Computed values

Calculations on Ta3Tl (P4/mmm, #123) (pressure: 4.5 GPa) with r2SCAN yield a volume per atom of 18.5 Å³/atom.
With r2SCAN+rVV10, we obtain for LaAl2Si2 (P-3m1, #164) (under biaxial strain of +2% in the (0001) plane) a volume per atom of 22.1 Å³/atom.
Calculations on Pt2CuZn (Fm-3m) with LDA yield a volume per atom of 13.2 Å³/atom.
With PET-OMAD-S (machine-learned potential), we obtain for Nb5V (C2/m, #12) a volume per atom of 16.8 Å³/atom.
With HSE06, we obtain for ordered SrZn0.5Cd1.5GaSi (C2, #5) a volume per atom of 22.3 Å³/atom.
Calculations on Ga4NAs3 (Pmm2, #25) with PET-MAD-S 1.6 (machine-learned potential) yield a volume per atom of 19.4 Å³/atom.
With PET-OMAD-S (machine-learned potential), we obtain for InSn (P-6m2, #187) a volume per atom of 26.0 Å³/atom.
Calculations on LuTe (P-6m2, #187) with PBEsol yield a volume per atom of 26.7 Å³/atom. Measurements on LuTe (Fm-3m) find a volume of 26.48 Å³/atom (diffraction).